First-principles data

[DFT (PBEsol)] Al2PAs in R3m (remark: doubtful: it relaxed to a cell whose proportions differ from the given one's by over 8%): hole mass (harmonic mean over directions) = 0.283 m_e, shear modulus (Hill average) = 42.47 GPa, Young's modulus (Hill average) = 108.1 GPa, elastic constant C11 = 144.2 GPa, elastic constant C12 = 51.23 GPa
[hybrid DFT (HSE06)] magnesium metasilicate post-perovskite, under an applied pressure of 1.5 GPa: longest distance from O to its first shell of neighbours = 1.798 Å, change in volume = -0.656 %
[DFT (r2SCAN)] Nb₅Ag₂ in I4/mmm, +1.2% isotropic strain within the (110) plane: density of states within about 0.2 eV of the Fermi level = 0.847 states/eV per atom, energy relative to the unstrained cell = 2.968 meV/atom, mean in-plane stress, positive in tension = 2.338 GPa
[evGW@r²SCAN] SiO2 in P6222, +2.4% uniaxial strain along [0001], other dimensions held: theoretical smallest direct gap = 9.820 eV; vs experiment: unstrained SiO2 (P42/mnm): optical gap 8.75 eV (single crystal, 290 K, optical absorption threshold)